DFT results

We ran DFT-r2SCAN on Al2Ti2O7 in C2/c (+2.25% uniaxial strain along [001]) and found that its longest O bond length in the first coordination shell is 1.936 angstrom and its strain averaged over the two transverse directions is 0.474 %.
In experiments on YTaO4 (C2/c), the band gap is 5.0 eV (transmittance). When orthorhombic yttrium tantalate in Cmc2₁ is calculated with DFT-PBEsol, the calculated smallest direct gap is 3.797 eV.
When monoclinic CaGe₄O₉ in C2 ((010)-plane biaxial strain: +0.5%) is calculated with DFT-PBEsol, the strain-induced change in total energy is 0.294 meV atom⁻¹ and the ⟨σ∥⟩ (tension positive) is 1.031 GPa.
When trigonal TiNbC in P3̄m1 (ordering with P3̄m1 symmetry, 12% of pairs unlike) is calculated with HISS, the calculated energy band gap is 0.00 eV.
We ran DFT-PBEsol on Mn4CoNi3 in Fmm2 and found that its cell length a is 4.950 angstrom, its b is 7.933 angstrom, its lattice parameter c is 8.702 angstrom, its mass density is 8.841 g/cm³ and its nearest-neighbor distance averaged over all atoms is 2.444 angstrom.
As measured, unstrained CdO (Fm-3m) has a volume of 12.94 Å³/atom (diffraction). We ran DFT-r2SCAN on rock salt cadmium oxide (-4.5% uniaxial strain parallel to [001]) and found that its cell volume per atom is 12.9 A^3/atom.
We ran MGGAC on Sr9Cd4Bi9 in Pbam (+2% biaxial strain in the (010) plane) and found that its density of states within about 0.4 eV of the Fermi energy is 0.287 states/eV per atom.
We ran DFT-r2SCAN on Ca2Pt2GaSn3 in Cm (at 1 GPa) and found that its cell length a is 10.75 angstrom, its b is 4.382 angstrom, its lattice parameter c is 7.327 angstrom, its mass density is 8.625 g/cm³, its nearest-neighbor distance averaged over all atoms is 2.775 angstrom and its shortest bond length from Ca to its first coordination sphere is 2.954 angstrom.
When ZnV2S6 in C2/m is calculated with optB88-vdW (remark: doubtful), the density of states within about 0.2 eV of the Fermi energy is 0.518 states/eV per atom.
We ran DFT-r2SCAN on Y3AsS in P21/m and found that its average distance from the Y site to its first coordination shell is 2.820 angstrom.
When C2H7N3O2 in P-1 is calculated with DFT-r2SCAN, the direction-averaged hole mass mh (harmonic mean) is 3.831 m_e.
When orthorhombic VRhCoPt in Pmmm is calculated with DFT-PBEsol, the net magnetic moment μ is 0.15 Bohr magnetons per atom.
When trigonal InGa₅P₂Bi₄ in P3m1 is calculated with DFT (LDA), the density of states within about 0.4 eV of the Fermi energy is 0.191 states/eV per atom.
We ran BEEF-vdW on hexagonal HoIr₃Cu₂ in P6/mmm (cell parameters taken from HoCo₃Cu₂) and found that its calculated energy band gap is 0.00 eV.
We ran DFT-PBEsol on trigonal Hf₃B₂N in P3̄m1 (+1.2% uniaxial strain parallel to [0001]) and found that its density of states within about 0.2 eV of the Fermi energy is 0.263 states/eV per atom, its strain-induced change in total energy is 1.673 meV atom⁻¹ and its stress along the uniaxial loading direction (positive for tension) is 3.414 GPa.
When orthorhombic GaInAs₂ in Pmc2₁ is calculated with SevenNet-l3i5 (machine-learned potential), the cell volume per atom is 26.7 A^3/atom.